Formula & Symmetry & Case & Functional & Remark & Result & experiment \\
\hline
Pt₅Cu₇ & Cm & - & PBEsol & - & density of states within about 0.4 eV of the Fermi energy 0.633 states/eV per atom & - \\
TaNb₂Mo₈ & C2/m & +1% biaxial strain parallel to (001) & r²SCAN+SOC & - & density of states within about 0.4 eV of the Fermi energy 0.498 states/eV per atom & - \\
ordered Ge₀.₂₅Sn₀.₇₅S₁.₅Te₀.₅ & P3m1 & under +1.12% shear between [11-20] and [1-100] & r²SCAN+D3(BJ) & doubtful: the average over energy may be far from the value at the Fermi level itself, and can even change the other way & density of states within about 0.4 eV of the Fermi energy 0.235 states/eV per atom & - \\
Mo₃Pt₁₂Al & P4/mmm & - & HSE06 & - & density of states within about 0.4 eV of the Fermi energy 0.481 states/eV per atom; degree of spin polarisation around E_F 54.78 %; highest spin magnetic moment among all atomic sites 1.913 μ_B & - \\
La2FePdGe4 & Amm2 & no spin & LAK & - & density of states within about 0.4 eV of the Fermi energy 0.689 states/eV per atom & - \\
perovskite lutetium nickelate & Pnma & under +2.25% shear between [010] and [100] & r2SCAN & - & density of states within about 0.4 eV of the Fermi energy 0.136 states/eV per atom; degree of spin polarisation around E_F 98.85 %; highest spin magnetic moment among all atomic sites 0.966 μ_B; E_strain 1.809 meV atom⁻¹; shear stress 2.534 GPa & LuNiO3 (Pnma): ordered moment 1.4 μB (for Ni, the larger of two Ni sites' moments, at 2 K, by neutron diffraction, on a powder) \\
NbPdSi & Pnma & +2% biaxial strain parallel to (001) & mBEEF & - & density of states within about 0.4 eV of the Fermi energy 0.526 states/eV per atom & - \\
ordered PtSSe₀.₅Te₀.₅ & P1 & P1-ordered, unlike-pair fraction 58% & LDA & - & density of states within about 0.4 eV of the Fermi energy 0.279 states/eV per atom & - \\
Hf3ZrFe4 & P4/mmm & - & PBEsol & - & density of states within about 0.4 eV of the Fermi energy 0.616 states/eV per atom & - \\
Sn₃Ge₇Si₂ & Cm & - & rev-vdW-DF2 & - & density of states within about 0.4 eV of the Fermi energy 0.134 states/eV per atom & - \\
Cr₂Ru₅Rh₅ & P-4m2 & - & PBEsol & - & density of states within about 0.4 eV of the Fermi energy 1.145 states/eV per atom; energy relative to the Pmmm ordering -1.397 meV atom⁻¹ & - \\
Mo₂Ga₃Si & Fdd2 & same cell size and shape as V₂Ga₃Si & r2SCAN & - & density of states within about 0.4 eV of the Fermi energy 0.333 states/eV per atom & - \\